Simulation summary

## LaCd5 (space group P6/mmm)
DFT (r2SCAN) results
cell volume per atom: 24 Å^3/atom

## KLiCdO2 (space group P3m1)
optB86b-vdW results
me*: 0.30 m_0

## Na2MgGeTe4 (space group I-42m)
DFT (PBEsol) results
lowest optical phonon frequency at Γ (imaginary shown as negative): 47.96 cm-1

## RbCu2VS4 (space group Ama2)
r2SCAN+rVV10+SOC results
cell volume per atom: 22 Å^3/atom
experiment: volume 22.71 Å³/atom (293 K, diffraction)

## cubic CsCdCl3 (space group Pm-3m)
B3PW91 results
calculated minimum direct band gap: 3.816 eV
experiment: CsCdCl3 (P63/mmc): optical gap 4.75 eV (optical absorption)

## Sr2SnO4 (space group Pbam)
r2SCAN+D3(BJ)-ATM results
orientationally averaged electronic relative permittivity εr,∞: 3.683
direction-averaged n(0): 1.919

## NiSbTe (space group P3m1)
hybrid DFT (HSE06) results
remark: doubtful: it includes the strain energy of another functional's geometry
formation energy per atom: -0.2 eV/atom

## Cd2AgGaTe4 (space group I-42m)
DFT (PBEsol) results
bulk modulus B: 45 GPa

## Cs6Ag3AuI2 (space group I4mm)
DFT (r2SCAN) results
hole effective mass mh* harmonically averaged over directions: 0.283 m_0
highest Gamma-point phonon wavenumber of the calculated cell: 73.43 cm-1
alloy formation enthalpy from the P4/mmm parent compounds Cs3Au2I and Cs3Ag2I: 1.612 meV per atom

## Ba2ZrTiN4 (space group P4mm), +1.2% biaxial strain in the (001) plane
DFT (r2SCAN) results
lowest optical phonon frequency at Γ (imaginary shown as negative): 78.79 cm-1

## CoPt2Ni (space group P4/mmm)
HISS results
calculated VBM–CBM gap: 0.0 eV

## MnSiO3 (space group R-3), +1.6% biaxial strain in the (0001) plane, other dimensions held
MACE-MPA-0 (machine-learned potential) results
remark: without LO-TO splitting
ω_max(Γ): 717 cm-1

## LaSnSbO6 (space group P312)
BLYP results
remark: doubtful: it includes the strain energy of another functional's geometry
formation energy per atom: -2.1 eV/atom

## Sc4Co (space group P-1)
hybrid DFT (HSE06) results
cell volume per atom: 21 Å^3/atom

## Ca2NI (space group P63/mmc)
DFT (r2SCAN) results
remark: without LO-TO splitting
ω_max(Γ): 469 cm-1

## Ba5In (space group P4/mmm), -1.2% biaxial strain in the (100) plane
AM05 results
density of states within about 0.2 eV of the Fermi energy: 1.489 states/eV per atom

## CuCNTe (space group R3m)
DFT (r2SCAN) results
remark: without LO-TO splitting
ω_max(Γ): 2209 cm-1

## Pb3CdSSe3 (space group Imm2), -1% biaxial strain in the (001) plane
r2SCAN+rVV10 results
remark: without LO-TO splitting
ω_max(Γ): 216 cm-1

## Zn2RuGa3 (space group R-3m)
PBEsol+DMFT results
maximum long-time d-shell magnetic moment in the paramagnetic phase: 0.059 μ_B
largest instantaneous d-electron local moment: 1.389 μ_B
quasi-particle mass in units of the bare band mass: 1.077

## Ti2TaNb3 (space group P3m1)
DFT (PBEsol) results
electron-phonon resistivity at 300 K: 58 uOhm cm

## In2B4As3Bi3 (space group P3m1)
PET-OMAD-S (machine-learned potential) results
formation energy per atom: 0.5 eV/atom

## Zr2MoAu (space group P4/mmm)
PET-MAD-S 1.6 (machine-learned potential) results
remark: without LO-TO splitting
ω_max(Γ): 219 cm-1

## Y3AuZn2 (space group P4/mmm)
HISS results
density of states within about 0.2 eV of the Fermi energy: 0.546 states/eV per atom

## GaAl3PAs3 (space group P3m1)
DFT (PBEsol) results
remark: doubtful
orientationally averaged electronic relative permittivity εr,∞: 9.996
direction-averaged n(0): 3.162